First-principles data

We ran GGA-PBEsol on Al2CoRu in #123 (pressure: 3 GPa) and found that its lattice parameter a is 2.897 Å, its c is 5.775 Å, its ρ_calc is 7.332 g/cm^3, its avg. NN distance rNN is 2.491 Å, its shortest Al nearest-neighbour distance is 2.477 Å and its maximum first-shell Al–neighbour separation r_max is 2.991 Å.
When Sc2YN3 in #71 is calculated with GGA-PBEsol, the lattice parameter a is 3.250 Å, the unit-cell parameter b is 4.628 Å, the c is 9.775 Å, the ρ_calc is 4.988 g/cm^3 and the avg. NN distance rNN is 2.257 Å.
When monoclinic tungsten trioxide in #14 (+2% equibiaxial strain in (001)) is calculated with GGA-PBEsol, the lattice parameter a is 7.768 Å, the unit-cell parameter b is 7.649 Å, the c is 7.512 Å, the ρ_calc is 6.900 g/cm^3, the avg. NN distance rNN is 1.816 Å and the shortest O nearest-neighbour distance is 1.791 Å. As measured, WO3 (monoclinic, P21/c) has a = 7.297, b = 7.528, c = 7.68 Å (powder, P21/n setting, XRD Rietveld refinement, on the paper's own axes). As measured, unstrained WO3 (P21/c) has a density of 7.16 g/cm³ (crystalline, approximate).
When Fe2Th in #227 (pressure: 6 GPa) is calculated with r²SCAN, the lattice parameter a is 7.339 Å, the ρ_calc is 11.55 g/cm^3, the avg. NN distance rNN is 2.744 Å, the shortest Fe nearest-neighbour distance is 2.595 Å, the maximum first-shell Fe–neighbour separation r_max is 2.595 Å and the relative volume variation is -5.508 %.
When NaH4N3C3O4 in #2 (ε_[001] = -2%, uniaxial) is calculated with PBE+D3(BJ), the lattice parameter a is 3.603 Å, the unit-cell parameter b is 9.228 Å, the c is 8.985 Å, the ρ_calc is 1.903 g/cm^3, the avg. NN distance rNN is 1.223 Å and the shortest O nearest-neighbour distance is 0.987 Å. In the lab, NaH4N3C3O4 (P-1) shows a = 3.597, b = 9.126, c = 9.234 Å (on the paper's own axes).
When B5AlN6 in R3 (+2% uniaxial strain along [0001]) is calculated with GGA-PBE, the lattice parameter a is 4.603 Å, the c is 13.31 Å, the ρ_calc is 3.368 g/cm^3, the avg. NN distance rNN is 1.598 Å, the shortest Al nearest-neighbour distance is 1.815 Å and the maximum first-shell Al–neighbour separation r_max is 1.825 Å.
We ran GGA-PBEsol on Ni2PtTiSi4 in #6 (ε_[001] = +1.5%, uniaxial) and found that its lattice parameter a is 5.636 Å, its unit-cell parameter b is 3.034 Å, its c is 6.258 Å, its ρ_calc is 7.337 g/cm^3, its avg. NN distance rNN is 2.368 Å and its shortest Ni nearest-neighbour distance is 2.316 Å.
When AgCoMn2Sb2 in #160 (ε_[11-20] = -1%, uniaxial) is calculated with GGA-PBE, the lattice parameter a is 4.298 Å, the c is 21.65 Å, the ρ_calc is 7.538 g/cm^3, the avg. NN distance rNN is 2.534 Å, the shortest Ag nearest-neighbour distance is 2.701 Å and the maximum first-shell Ag–neighbour separation r_max is 2.863 Å.
We ran GGA-PBEsol on Al2RuMo5 in #115 (-1.6% equibiaxial strain in (110)) and found that its lattice parameter a is 4.885 Å, its c is 4.837 Å, its ρ_calc is 9.137 g/cm^3, its avg. NN distance rNN is 2.496 Å, its shortest Al nearest-neighbour distance is 2.694 Å and its maximum first-shell Al–neighbour separation r_max is 2.761 Å.
We ran GGA-PBE on Ni8La3Si6 in #69 and found that its lattice parameter a is 5.650 Å, its unit-cell parameter b is 9.744 Å and its c is 18.97 Å.
When In6HgAg in #187 (-1% equibiaxial strain in (0001)) is calculated with GGA-PBEsol, the lattice parameter a is 6.464 Å, the c is 5.231 Å, the ρ_calc is 8.750 g/cm^3, the avg. NN distance rNN is 3.185 Å, the shortest Hg nearest-neighbour distance is 3.208 Å and the maximum first-shell Hg–neighbour separation r_max is 3.232 Å.
When Ru3Co in Imm2 (+3% uniaxial strain along [010]) is calculated with GGA-PBEsol, the lattice parameter a is 2.638 Å, the unit-cell parameter b is 8.565 Å, the c is 4.517 Å, the ρ_calc is 11.79 g/cm^3, the avg. NN distance rNN is 2.601 Å and the shortest Co nearest-neighbour distance is 2.597 Å.
We ran GGA-PBEsol on Mn4MgS6 in #148 (-2.4% equibiaxial strain in (0001)) and found that its lattice parameter a is 5.741 Å, its c is 17.00 Å, its ρ_calc is 4.479 g/cm^3, its avg. NN distance rNN is 2.342 Å, its shortest S nearest-neighbour distance is 2.327 Å and its maximum first-shell S–neighbour separation r_max is 2.464 Å.
When ordered Si0.25Ge0.75O2 in #5 is calculated with r²SCAN, the lattice parameter a is 7.045 Å, the unit-cell parameter b is 7.041 Å, the c is 7.024 Å, the ρ_calc is 3.564 g/cm^3, the avg. NN distance rNN is 1.694 Å and the angle β between the conventional lattice vectors a and c is 90.01 deg.
We ran GGA-PBE on Sn3Pb4Te7 in #12 (ε_[100] = +1%, uniaxial) and found that its lattice parameter a is 20.23 Å, its unit-cell parameter b is 4.593 Å, its c is 11.24 Å, its ρ_calc is 7.124 g/cm^3, its avg. NN distance rNN is 3.238 Å and its shortest Te nearest-neighbour distance is 3.216 Å.
When ordered W0.5Mo0.5N in #156 (ε_[11-20] = +2.4%, uniaxial) is calculated with GGA-PBEsol, the lattice parameter a is 2.838 Å, the c is 11.36 Å, the ρ_calc is 12.72 g/cm^3, the avg. NN distance rNN is 2.143 Å, the shortest W nearest-neighbour distance is 2.118 Å and the maximum first-shell W–neighbour separation r_max is 2.239 Å.
When 2H-ScCuO2 in P63/mmc (at 3 GPa) is calculated with GGA-PBE, the lattice parameter a is 3.218 Å, the c is 11.43 Å, the ρ_calc is 4.552 g/cm^3, the avg. NN distance rNN is 1.906 Å and the average Sc-site bond length (6 nearest neighbors) is 2.121 Å. Experiment gives ScCuO2 (delafossite, 2H, P63/mmc) at ambient pressure a = 3.223, c = 11.413 Å.
We ran GGA-PBEsol on A15 V3Si in Pm-3n and found that its lattice parameter a is 4.651 Å, its ρ_calc is 5.971 g/cm^3, its avg. NN distance rNN is 2.394 Å, its shortest V nearest-neighbour distance is 2.326 Å and its maximum first-shell V–neighbour separation r_max is 2.848 Å. Experimentally, it has a = 4.722 Å (A15, with 0.25% Fe, Mn) and a density of 5.67 g/cm³ (A15, fast-neutron irradiated, hydrostatic weighing).
We ran GGA-PBE on SnZnPAs in #24 (-1% equibiaxial strain in (001)) and found that its lattice parameter a is 5.742 Å, its unit-cell parameter b is 5.771 Å, its c is 11.81 Å, its ρ_calc is 4.923 g/cm^3, its avg. NN distance rNN is 2.459 Å and its shortest As nearest-neighbour distance is 2.485 Å.
We ran LDA on ordered Nb0.8Ta0.2N in #166 and found that its lattice parameter a is 3.083 Å, its c is 37.72 Å, its ρ_calc is 9.989 g/cm^3 and its avg. NN distance rNN is 2.172 Å.
We ran GGA-PBE on GaPSe4 in #82 (-2.4% equibiaxial strain in (001)) and found that its lattice parameter a is 5.828 Å, its c is 9.611 Å, its ρ_calc is 4.238 g/cm^3, its avg. NN distance rNN is 2.277 Å, its shortest Se nearest-neighbour distance is 2.240 Å and its maximum first-shell Se–neighbour separation r_max is 2.461 Å.
We ran GGA-PBEsol on Ni2GaAs in Pmc21 (-1% biaxial strain in the (001) plane) and found that its lattice parameter a is 3.485 Å, its unit-cell parameter b is 5.623 Å, its c is 5.353 Å, its ρ_calc is 8.295 g/cm^3, its avg. NN distance rNN is 2.330 Å and its shortest Ga nearest-neighbour distance is 2.362 Å.
When RbFe2Bi2 in I4/mmm (spins alternating (001) planes) is calculated with GGA-PBEsol, the lattice parameter a is 3.558 Å, the c is 19.27 Å, the ρ_calc is 8.373 g/cm^3 and the avg. NN distance rNN is 2.800 Å.
We ran GGA-PBE on KCuH2O2 in Amm2 (at 6 GPa) and found that its lattice parameter a is 3.246 Å, its unit-cell parameter b is 3.197 Å, its c is 12.40 Å, its ρ_calc is 3.528 g/cm^3, its avg. NN distance rNN is 1.442 Å and its average Cu-site bond length (10 nearest neighbors) is 2.343 Å.
When BaZrS2 in R-3m (+2.25% uniaxial strain along [1-100]) is calculated with GGA-PBE, the lattice parameter a is 4.000 Å, the c is 20.77 Å, the ρ_calc is 5.137 g/cm^3, the avg. NN distance rNN is 2.776 Å, the shortest S nearest-neighbour distance is 2.669 Å and the maximum first-shell S–neighbour separation r_max is 2.688 Å.
When hexagonal GaInO3 (-2% equibiaxial strain in (0001)) is calculated with GGA-PBEsol, the lattice parameter a is 3.262 Å, the c is 12.29 Å, the ρ_calc is 6.818 g/cm^3, the avg. NN distance rNN is 1.981 Å, the shortest In nearest-neighbour distance is 2.176 Å and the maximum first-shell In–neighbour separation r_max is 2.176 Å. In the lab, unstrained GaInO3 (P63/mmc) shows a = 3.31, c = 12.039 Å (diffraction).
When Co3RuSi8 in #166 (-1.2% equibiaxial strain in (0001)) is calculated with r²SCAN, the lattice parameter a is 3.710 Å, the c is 38.90 Å, the ρ_calc is 5.398 g/cm^3, the avg. NN distance rNN is 2.284 Å, the shortest Co nearest-neighbour distance is 2.237 Å and the maximum first-shell Co–neighbour separation r_max is 2.308 Å.
When Al2LuYO6 in #121 is calculated with GGA-PBE, the lattice parameter a is 5.224 Å, the c is 7.425 Å, the ρ_calc is 6.782 g/cm^3, the avg. NN distance rNN is 1.967 Å, the shortest Al nearest-neighbour distance is 1.856 Å and the maximum first-shell Al–neighbour separation r_max is 1.907 Å.
When cubic perovskite cesium calcium bromide is calculated with r²SCAN, the lattice parameter a is 5.714 Å, the ρ_calc is 3.673 g/cm^3 and the avg. NN distance rNN is 3.094 Å. Measurements on CsCaBr3 (Pm-3m) find a = 5.69 Å. Measurements on CsCaBr3 (Pm-3m) find a density of 3.72 g/cm³ (Eu2+-doped).
When ordered InCl0.5Br0.5 in #38 is calculated with GGA-PBEsol, the lattice parameter a is 4.440 Å, the unit-cell parameter b is 4.386 Å, the c is 11.91 Å, the ρ_calc is 4.941 g/cm^3 and the avg. NN distance rNN is 2.899 Å.
We ran GGA-PBE on VTiO4 in #15 and found that its lattice parameter a is 9.208 Å, its unit-cell parameter b is 5.857 Å, its c is 9.218 Å, its ρ_calc is 4.350 g/cm^3, its avg. NN distance rNN is 1.885 Å and its angle β between the conventional lattice vectors a and c is 90.53 deg.
We ran GGA-PBEsol on Sn4NiCo in #123 and found that its lattice parameter a is 4.350 Å, its c is 6.133 Å, its ρ_calc is 8.477 g/cm^3 and its avg. NN distance rNN is 2.656 Å.